Calculated properties

We ran r²SCAN on chalcopyrite BeSiAs₂(110) in I4̄2d (7.5 Å film) and found that its electron affinity is 4.74 eV. We ran GGA-PBEsol on mercury(II) telluride(110) in F4̄3m (11.8 Å film) and found that its electron affinity is 4.64 eV. Experiment gives HgTe (F-43m) an electron affinity of 5.5 eV. We ran r²SCAN on an ultrathin sheet of WSSe in P3̄m1 (2 layers) and found that its electron affinity is 3.44 eV. When BaCa₂As₂(100) in Cmc2₁ (9.3 Å film) is calculated with WC, the electron affinity is 1.97 eV. We ran GGA-PBE on antifluorite dipotassium selenide(111) in Fm3̄m (4.3 Å film) and found that its electron affinity is 1.31 eV. We ran HSE06@PBE on a sheet of WS2 in P63/mmc (3 layers) and found that its electron affinity is 3.69 eV. Measurements on WS2 (R3m) find an electron affinity of 3.62 eV (film, 1 layer, inverse photoemission with UPS). When AuSbTe₂(112̄0) in R3m (4.1 Å film) is calculated with PBE+D3(BJ), the electron affinity is 3.86 eV. We ran r²SCAN on an ultrathin sheet of gallium monotelluride and found that its electron affinity is 3.94 eV.